We ran DFT-PBEsol on Zr<sub>4</sub>FeN<sub>2</sub> in No. 63 (spins antiparallel between neighbouring (001) planes) (remark: doubtful) and found that its largest spin moment on one atom is 0.127 μB.
We ran PBE0 on ScAgCu<sub>2</sub>F<sub>8</sub> in No. 82 and found that its largest spin moment on one atom is 0.852 μB.
We ran DFT-HSE06 on Ba2FePbO6 in P4/mmm and found that its largest spin moment on one atom is 3.633 μB.
When SrGd<sub>2</sub>NiO<sub>5</sub> in No. 71 is calculated with BEEF-vdW, the largest spin moment on one atom is 6.760 μB.
We ran optPBE-vdW on MnBr<sub>3</sub> in No. 148 (spins antiparallel between neighbouring (0001) planes) and found that its largest spin moment on one atom is 3.755 μB and its energy relative to the ferromagnetic start is 20.58 meV per Mn atom.
We ran DFT-r2SCAN on In<sub>3</sub>Na<sub>2</sub>TiO<sub>6</sub> in No. 12 (remark: doubtful: the result may have an error that comes from the set-up or the analysis) and found that its largest spin moment on one atom is 0.493 μB.
We ran DFT-HSE06 on Sr<sub>3</sub>IrO<sub>6</sub> in No. 225 and found that its largest spin moment on one atom is 1.758 μB.
When Cu<sub>2</sub>MnSiS<sub>3</sub>Se in No. 8 (with the lattice vectors of Cu<sub>2</sub>CdSiS<sub>3</sub>Se) is calculated with PBEsol0, the largest spin moment on one atom is 4.487 μB.
We ran LDA+U on Cu<sub>2</sub>CoCrO<sub>4</sub> in No. 164 (↑↑ spin arrangement) and found that its largest spin moment on one atom is 2.481 μB.
When BaZnMnO<sub>4</sub> in No. 42 is calculated with HLE16, the largest spin moment on one atom is 3.308 μB.
When MgFeSn in No. 129 (↑↑↓↓ spin order) is calculated with DFT-r2SCAN, the largest spin moment on one atom is 2.654 μB.
We ran optPBE-vdW on NaNdO<sub>2</sub> in No. 166 (pressurized to 3 GPa) (remark: doubtful: the cells may be in different spin or electronic states, so their differences needn't come from the stated change) and found that its largest spin moment on one atom is 2.836 μB.
When K<sub>2</sub>MnCl<sub>4</sub>Br<sub>2</sub> in No. 139 (uniaxial strain ε = +2.4% along [001]) is calculated with DFT-r2SCAN, the largest spin moment on one atom is 3.077 μB.
When FeBr<sub>2</sub> in No. 12 (with the lattice vectors of MnBr<sub>2</sub>) is calculated with DFT-HSE06, the largest spin moment on one atom is 3.719 μB. As measured, unstrained FeBr2 (P-3m1) has an ordered moment of 4.2 μB (for Fe, 4.2 K).
We ran N12-SX on C12H12Br2Cl2CuN2 in P-1 (+3% biaxial strain in the (001) plane, other dimensions held) and found that its largest spin moment on one atom is 0.599 μB.
We ran DFT-r2SCAN on CaMnPH in No. 186 (with the lattice vectors of CaCdPH) and found that its largest spin moment on one atom is 4.328 μB.
When Ba5Ni2VO10 in I4/mmm is calculated with PBE+U, the largest spin moment on one atom is 1.510 μB.
We ran DFT-HSE06 on PtRuF<sub>6</sub> in No. 149 (with the lattice vectors of NiRuF<sub>6</sub>) and found that its largest spin moment on one atom is 1.138 μB.
When K3Ni2ZnF9 in P63/mmc is calculated with DFT-r2SCAN, the largest spin moment on one atom is 1.750 μB.
We ran DFT-HSE06 on CsRbMgCrH<sub>6</sub> in No. 156 (FM) and found that its largest spin moment on one atom is 1.983 μB.
We ran DFT-r2SCAN on CuMn<sub>2</sub>IO<sub>6</sub> in No. 146 and found that its largest spin moment on one atom is 4.008 μB.
When Ba<sub>3</sub>SrFe<sub>2</sub>O<sub>9</sub> in No. 164 is calculated with r2SCAN+SOC, the largest spin moment on one atom is 2.470 μB and the largest orbital moment on one atom, in size is 0.003 μB.
When PrTiGe in P4/nmm (+2.4% biaxial strain in the (100) plane, other dimensions held) is calculated with DFT-PBEsol, the largest spin moment on one atom is 2.079 μB and the mean in-plane stress, positive in tension is 3.578 GPa.
We ran DFT-PBEsol on wolframite-type FeVO<sub>4</sub> in No. 13 and found that its largest spin moment on one atom is 3.723 μB. In experiments on FeVO4 (P-1), the ordered moment is 4.51 μB (for Fe, the largest of three sites, along the ellipse's major axis, at 2 K, by neutron diffraction).
We ran r2SCAN+rVV10 on C<sub>14</sub>H<sub>10</sub>Cl<sub>4</sub>FeO<sub>2</sub>S<sub>7</sub> in No. 2 (pressurized to 4 GPa) (remark: doubtful: the cell isn't fully relaxed) and found that its largest spin moment on one atom is 3.829 μB.
We ran HSE12s on Sr<sub>2</sub>CaRuO<sub>6</sub> in No. 87 ((001)-plane biaxial strain: -2.4%, cell clamped out of plane) and found that its largest spin moment on one atom is 1.223 μB, its energy relative to the unstrained cell is 14.74 meV/atom and its mean in-plane stress, positive in tension is -7.857 GPa.
We ran DFT-HSE06 on CuNiO<sub>2</sub> in No. 166 and found that its largest spin moment on one atom is 1.321 μB.
We ran DFT (LDA) on KCrF<sub>6</sub> in No. 148 (120° spin spiral) and found that its largest spin moment on one atom is 0.773 μB and its energy relative to the parallel start is 38.12 meV per Cr atom.
We ran PBEsol+SOC on NaInMoF6 in P312 and found that its largest spin moment on one atom is 1.685 μB and its largest orbital moment on one atom, in size is 0.267 μB.
We ran HLE17 on BaYb<sub>2</sub>NiO<sub>5</sub> in No. 71 (uniaxial strain ε = +0.75% along [001]) (remark: 4f moments left out) and found that its largest spin moment on one atom is 1.574 μB.
We ran DFT-PBEsol on EuPtGe<sub>3</sub> in No. 107 and found that its largest spin moment on one atom is 6.517 μB.
When TlCoCl<sub>3</sub> in No. 194 (↑↑↓↓ spin order) is calculated with WC, the largest spin moment on one atom is 2.379 μB and the energy relative to the parallel start is 29.41 meV per Co atom.